Computed values

| formula | symmetry | system | observed | theory | remark | result |
|---|---|---|---|---|---|---|
| Zr3CTe | Cmcm | - | - | DFT-r2SCAN | - | elongation of the Wulff shape 1.27; flatness of the equilibrium crystal habit 1.5; Wulff area fraction of the main facet family 32.1 %; weighted surface energy of the Wulff shape 1.31 J/m2; ΔE<sub>f</sub> (5 nm particle) -0.691 eV atom⁻¹; sphericity of the equilibrium crystal shape 0.89 |
| TiN (titanium nitride) | - | - | volume = 9.49 Å³/atom (diffraction) | r2SCAN+rVV10 | - | atomic volume 9.4 A^3/atom |
| P4Se4 | P21/c | (10-1) surface | - | r2SCAN+rVV10 | - | surface energy γ 0.20 J/m2 |
| Sn2MoO6 | P42/mnm | - | - | DFT-r2SCAN | - | largest local moment 1.06 Bohr magnetons; spontaneous magnetization 0.00 T; FM stabilisation energy against the most favourable competing order -15 meV per magnetic atom |
| CsCl-type ruthenium aluminide | - | - | - | DFT-r2SCAN | - | elongation of the Wulff shape 1; flatness of the equilibrium crystal habit 1; weighted surface energy of the Wulff shape 2.517 J/m2; ΔE<sub>f</sub> (5 nm particle) -0.449 eV atom⁻¹; sphericity of the equilibrium crystal shape 0.95 |
| CdNiAlO<sub>4</sub> | C2/c, No. 15 | - | - | DFT-r2SCAN | - | E<sub>f</sub> -1.91 eV atom⁻¹ |
| HfZr5N5 | C2/m | - | - | r2SCANh | - | calculated E<sub>g</sub> 0.00 eV |
| Bi<sub>2</sub>Si<sub>2</sub>O<sub>7</sub> | C2/m, No. 12 | Ag at an interstitial site | - | the study of a defect (r2SCAN, against HSE06's band edges, with one trapped carrier's self-interaction removed) | - | ΔE<sub>f</sub> of the defect at midgap under optimal growth conditions for its formation 1.75 eV; Ag_i formation energy (E<sub>F</sub> at midgap, elemental Ag reference) 1.75 eV |
| Mg<sub>2</sub>CdTe<sub>3</sub> | Cc, No. 9 | (010) surface plane | - | r2SCAN+rVV10 | - | valence band maximum below the vacuum level 6.00 eV |
| Fe7Al | I4/mmm | (100) surface | - | DFT-r2SCAN | - | work function 4.77 eV |
| CdZn<sub>4</sub>S<sub>5</sub> | I-4, No. 82 | (312) surface plane | - | DD-RSH-CAM, as a correction to r2SCAN+rVV10 | - | DD-RSH-CAM ionization potential 7.17 eV; EA (DD-RSH-CAM) 3.42 eV |
| La<sub>12</sub>Y<sub>11</sub>GaO<sub>24</sub>(O<sub>2</sub>)<sub>12</sub> | Cm, No. 8 | - | - | DFT-r2SCAN | - | shear modulus μ 56 GPa; elastic modulus 147 GPa |
| GaSnS<sub>3</sub> | P-31m, No. 162 | (0001) surface plane | - | r2SCAN+rVV10 | - | surface energy γ 0.12 J/m2 |
| NiPdSi<sub>2</sub> | Pmc2<sub>1</sub>, No. 26 | (110) surface plane, slab: large | - | RPBE | - | energy of adsorption of H<sub>2</sub>O (GGA-RPBE) -0.13 eV; energy of adsorption of NH<sub>3</sub> (GGA-RPBE) -0.63 eV; RPBE adsorption energy difference (H<sub>2</sub>O minus NH<sub>3</sub>) 0.501 eV |
| Mn<sub>2</sub>Ni | I4/mmm, No. 139 | treated as non-magnetic | - | DFT-r2SCAN | - | E<sub>f</sub> 0.47 eV atom⁻¹ |
| Cs₂NaRhF₆ | Fm-3m, cubic | - | - | DFT-HSE06 | - | calculated direct band gap 4.43 eV; bandgap calculated with spin–orbit coupling (SOC) 4.33 eV |
| Ba<sub>2</sub>NbN<sub>3</sub> | C2/c, No. 15 | - | - | DFT-r2SCAN | - | atomic volume 20.2 A^3/atom |
| Pt<sub>5</sub>PbSi | P4/mmm, No. 123 | - | - | DFT-PBEsol | - | E<sub>f</sub> -0.38 eV atom⁻¹ |
| (110) HoNi₄Zn₈ surface | I4/mmm | spin-paired calculation | - | DFT-r2SCAN | - | work function 4.23 eV |
| RbBi<sub>5</sub>Nb<sub>4</sub>O<sub>18</sub> | Cm, No. 8 | (010) surface plane | - | band alignment in G0W0 (on r2SCAN's bands) | from the mean of two faces 2.8 eV apart | ionisation potential of the most stable crystal face from one-shot GW 6.47 eV; depth of the G0W0 quasiparticle conduction band edge below the vacuum level 2.21 eV |
| Mn<sub>6</sub>Co<sub>5</sub>Ge | Imm2, No. 44 | (100) surface plane | - | DFT-r2SCAN | - | work function 4.53 eV |
| Gd<sub>2</sub>NBr<sub>2</sub> | P-3m1, No. 164 | - | - | r2SCAN+rVV10 | - | atomic volume 23.0 A^3/atom |
| Pt<sub>3</sub>CuAl | Cmcm, No. 63 | - | - | DFT-r2SCAN | - | shear modulus μ 75 GPa; elastic modulus 203 GPa |
| Ag2MgSiSe4 | Pc | neutral Ag vacancy, Ag-rich | - | r2SCAN+rVV10 | - | formation enthalpy 0.86 eV |
| Ge<sub>3</sub>AsP<sub>2</sub> | C2/m, No. 12 | scheme: MBD-FI, parts: layers | - | the tool for HSE06 with many-body dispersion | - | HSE06 exfoliation energy without dispersion correction -3.0 meV Å⁻² |
| In<sub>3</sub>GaO<sub>6</sub> | Ia-3, No. 206 | - | - | DFT-HSE06 | - | calculated E<sub>g</sub> 2.75 eV |
| Ca<sub>5</sub>DyFeTi<sub>5</sub>Si<sub>6</sub>O<sub>30</sub> | P1, No. 1 | - | - | r2SCAN+U | 4f moments left out; the magnetic order is undecided | magnetic moment per atom 0.10 Bohr magnetons per atom |
| Y<sub>2</sub>In | Pnma, No. 62 | (111) surface plane | - | DFT-r2SCAN | - | work function 2.98 eV |
| Zn<sub>3</sub>TeS<sub>2</sub> | Cc, No. 9 | Fe replacing Zn | - | the study of a defect (r2SCAN, against HSE06's band edges) | - | ΔE<sub>f</sub> of the defect at midgap under optimal growth conditions for its formation 0.23 eV |
| MgSiTeO<sub>6</sub> | P-31c, No. 163 | - | - | DFT-r2SCAN | - | self-trapping energy E<sub>ST</sub> for electrons 0.71 eV; depth of the electron polaron state below the conduction band minimum 2.24 eV; self-trapping energy E<sub>ST</sub> of an electron polaron on a metal or metalloid atom 0.71 eV |
| Bi2Cd3Al2Te3 | R3m | - | - | r2SCAN+rVV10 | - | magnetic moment per atom 0.00 Bohr magnetons per atom |
| CaTi<sub>3</sub>N<sub>4</sub> | I4/mmm, No. 139 | - | - | DFT-r2SCAN | - | E<sub>f</sub> -1.61 eV atom⁻¹ |